Computed values

According to PET-OMat-S (machine-learned potential), CrCoCuIn (P4/mmm) (2 + 2 superlattice) has a bulk modulus of 111 GPa.

According to PBEsol+D3(BJ), Au1 Bi1 Sr2 (Fm-3m) (remark: doubtful: it includes the strain energy of another functional's geometry) has a formation energy of -0.90 eV/atom.

According to PBEsol+D3, Au2 Cu3 Zn3 (Pmmn) (superlattice period 2 + 2) has a density of states within about 0.4 eV of the Fermi level of 0.281 states/eV per atom.

At the MACE-MPA-0 (machine-learned potential) level, Zr3Ti3CN2 (P-31m) (2 + 2 superlattice) shows a bulk modulus of 146 GPa.

At the RPA@r²SCAN level, Al1 Fe1 Hf1 Ir1 (F-43m) shows a formation energy of -0.76 eV/atom.

According to HSE06, Cu4 Rh1 Ti1 (F-43m) (remark: doubtful: the average over energy may be far from the value at the Fermi level itself, and can even change the other way) has a density of states within about 0.4 eV of the Fermi level of 0.512 states/eV per atom.

According to PBEsol, TaNbMn2Ni4 (P4/mmm) (1 + 1 superlattice) has a formation energy of -0.20 eV/atom.

According to HSE06, wurtzite AlN (P63mc) has a volume of 10.4 Å³/atom. Measurements on it find a volume of 10.43 Å³/atom (diffraction).

At the vdW-DF-cx level, Cu3 Pt1 (Pm-3m) (remark: doubtful: it includes the strain energy of another functional's geometry) shows a formation energy of -0.11 eV/atom. Experimentally, Cu3 Pt1 (Pm-3m) has a formation enthalpy of -43.2 kJ/mol.

According to WC, ScCuSi (P63/mmc) has a computed band gap of 0.00 eV.

At the r²SCAN+D3(BJ)-ATM+SOC level, A15 Mo3Si (Pm-3n) shows a density of states within about 0.4 eV of the Fermi level of 0.458 states/eV per atom.

According to r²SCAN+D3(BJ), a free-standing 2D crystal of tantalum diselenide has a lattice constant a of 3.495 Å, a mean distance to the nearest neighbour of 2.593 Å and a height between the outermost atoms of 3.257 Å.